VSnSe4, 2D sheet, +1% uniaxial strain in its plane, at right angles to a shortest lattice vector
functional: DFT-PBEsol
theoretical band gap Eg: 0.00 eV

ordered Cd0.875Zn0.125Te (P3m1)
functional: HSE06@PBE
theoretical band gap Eg: 1.46 eV

CaH2O2, sheet, +1.5% biaxial strain in its plane
functional: DFT (LDA)
theoretical band gap Eg: 4.39 eV

sellaite (MgF2), -2.4% biaxial strain in the (001) plane
functional: GW (G0W0 from PBE)
theoretical band gap Eg: 11.56 eV
expt.: unstrained MgF2 (P42/mnm): optical gap = 11.8 eV (single crystal, approximate one-photon absorption edge)

Mg2ZrSnO6 (I4/m)
functional: DFT (LDA)
theoretical band gap Eg: 2.16 eV

IrSbS (Pmn21)
functional: HSE06@PBE
theoretical band gap Eg: 1.22 eV

AlNO4 (P3221)
functional: DFT-HSE06
theoretical band gap Eg: 7.40 eV

Cd2MgSe3 (P3m1), +1.5% uniaxial strain along [1-100]
functional: r2SCAN0
theoretical band gap Eg: 2.96 eV

ScHf2Nb (Pmm2), -3% biaxial strain in the (001) plane
functional: DFT-PBE
theoretical band gap Eg: 0.00 eV

double perovskite Cs2NaLaCl6
functional: DFT-r2SCAN
theoretical band gap Eg: 5.38 eV

InS (C2/m)
functional: PBE0
theoretical band gap Eg: 2.06 eV
expt.: InS (orthorhombic, Pnnm): band gap = 2.11 eV (single crystal, 10 K, optical absorption)

Cd4PTe2Br (Pmm2)
functional: HSE03
theoretical band gap Eg: 0.83 eV

ordered CdSe0.75Te0.25 (P3m1)
functional: DFT-HSE06
theoretical band gap Eg: 0.97 eV

BeIBr (Ima2), -3.6% biaxial strain in the (001) plane
functional: HSE06@PBE
theoretical band gap Eg: 5.24 eV

SiGe5 (P21)
functional: DFT-PBEsol
theoretical band gap Eg: 0.51 eV

zinc-blende AlAs (F-43m), -0.8% biaxial strain in the (110) plane
functional: RPBE
theoretical band gap Eg: 1.61 eV
expt.: unstrained AlAs (F-43m): band gap = 2.15 eV (300 K)

InLiO (P4/mmm), -2.25% biaxial strain in the (001) plane, other dimensions held
functional: DFT (LDA)
theoretical band gap Eg: 0.00 eV

LuScTa2O8 (P2)
functional: r2SCANh
theoretical band gap Eg: 5.58 eV

Na2H3CO4F (P21/m), +2% biaxial strain in the (010) plane, other dimensions held
functional: mBJ
theoretical band gap Eg: 8.55 eV

SnGeSiN4 (Cm)
functional: PBE0@PBE
theoretical band gap Eg: 3.02 eV

TaSe2, 2D sheet, +3% uniaxial strain along a shortest lattice vector, other dimensions held
functional: DFT-r2SCAN
theoretical band gap Eg: 0.00 eV

NaCl-type GaN, -1.5% biaxial strain in the (001) plane
functional: HSE06@PBE
remark: doubtful: the step to a band edge, which was taken from another method's bands, may not hold here
theoretical band gap Eg: 1.37 eV
expt.: unstrained GaN (hexagonal): band gap = 3.4 eV (298 K, direct, approximate)

BiTaSe4 (P-6m2), +3% biaxial strain in the (0001) plane, other dimensions held
functional: DFT-r2SCAN
theoretical band gap Eg: 0.00 eV

ZnHg2STe2 (P3m1)
functional: WC
theoretical band gap Eg: 0.00 eV

Ga7AlP3As5 (Cm), +1.5% uniaxial strain along [001]
functional: DFT-PBE
theoretical band gap Eg: 0.63 eV

BiSbS3 (C2)
functional: DFT-HSE06
theoretical band gap Eg: 1.38 eV

MnCd4S5 (P3m1)
functional: PBE0
theoretical band gap Eg: 2.39 eV

MgGeN2 (R3m)
functional: HSEsol
theoretical band gap Eg: 1.40 eV
expt.: MgGeN2 (Pna21): band gap = 4.28 eV (film, optical transmittance)

CdNiSe2 (R3m), +1.6% biaxial strain in the (0001) plane, other dimensions held
functional: DFT-PBE
theoretical band gap Eg: 0.00 eV

Ga5AlAs6 (R3), +3.6% biaxial strain in the (0001) plane, other dimensions held
functional: DFT-r2SCAN
theoretical band gap Eg: 0.58 eV

Zn2ScAl3O8 (R-3m), +1.6% biaxial strain in the (0001) plane, other dimensions held
functional: DFT-HSE06
theoretical band gap Eg: 5.26 eV

ZrSnS3Se (P3m1), -1.5% uniaxial strain along [1-100]
functional: vdW-DF
theoretical band gap Eg: 0.33 eV